First-principles data

| Compound | Space group | Case | measured | Theory | Remark | Calculated smallest direct gap [eV] |
|---|---|---|---|---|---|---|
| InAlPAs | Pmm2, orthorhombic | - | - | GW (G0W0 from PBE) | - | 1.569 |
| PbZnSSe | R3m | - | - | HSE06@PBE | - | 2.111 |
| GaB3N3P | Pmm2, orthorhombic | - | - | r2SCAN+D3(BJ) | - | 1.881 |
| AlGaB2N4 | Amm2, orthorhombic | uniaxial strain ∥ [001]: -2% | - | PBEsol | - | 3.015 |
| Na3Li3Cl4I2 | P2/m, monoclinic | +3% (100) biaxial strain | - | HSE06@PBE | - | 3.723 |
| AlB5N3P3 | C2 | - | - | HSE06@PBE | - | 2.622 |
| hexagonal GeSb4Te7 | P-3m1, trigonal | - | - | PBE0@PBE | doubtful: the step to a band edge, which was taken from another method's bands, may not hold here | 0.738 |
| 15R-ZnS | - | - | ZnS (β, zincblende, F-43m): band gap 3.84 eV | PBE0 | - | 4.183 |
| Mo3WS8 | Imm2 | +1% uniaxial strain along [100] | - | GFN1-xTB (tight binding) | doubtful: it relaxed to a cell whose proportions differ from the given one's by over 8% | 1.204 |
| beta-NaS | - | (0001)-plane biaxial strain: +1%, cell clamped out of plane | - | GW (G0W0 from PBE) | - | 2.990 |
| orthorhombic tridymite (SiO2) | C2221 | -1% uniaxial strain along [010] | unstrained SiO2 (P42/mnm): optical gap 8.75 eV (single crystal, 290 K, optical absorption threshold) | HSE06@PBE | - | 7.377 |
| SnSi3O8 | Cmmm, orthorhombic | - | - | HSE06@PBE | - | 5.040 |
| ZrGeO4 | Cmmm, orthorhombic | - | - | PBEsol0 | - | 3.588 |
| WMoO6 | P4mm, tetragonal | +1.2% (001) biaxial strain | - | PBE0@PBE | - | 2.390 |
| hexagonal Y2O2S | P-3m1 | - | - | PBE | - | 3.352 |
| Cs2PbSnBr6 | P4/mmm, tetragonal | ε = +3.6% along [100], all other strain components zero | - | PBE0 | - | 2.469 |
| MgZn3O4 | Cm, monoclinic | - | MgZn3O4 (alloy, P63mc): band gap 3.83 eV (film, optical absorption) | HSE06@PBE | - | 3.124 |
| AlBN2 | R3m | - | - | HSE03 | - | 5.075 |
| CuAlCl4 | P2/m, monoclinic | - | CuAlCl4 (P-42c): optical gap 4.3 eV (powder, diffuse reflectance edge) | PBE0+D4 | - | 4.394 |
| MoSeTe | P63mc | at 4 GPa | - | HSE06@PBE | - | 1.758 |
| BiNbC2 | P63mc, hexagonal | at 1 GPa | - | HSE06+D3(BJ)-ATM | - | 1.350 |
| YScInN3 | I4mm | +2% biaxial strain in the (100) plane, other dimensions held | - | HSE03 | - | 1.520 |
| Ga3Al2P2Sb3 | Cm | on the lattice of Ga3Al2As2Sb3 | - | PBEsol | - | 0.212 |
| TaSbO5 | Cmmm, orthorhombic | at 5 GPa | - | HSE06@PBE | - | 2.312 |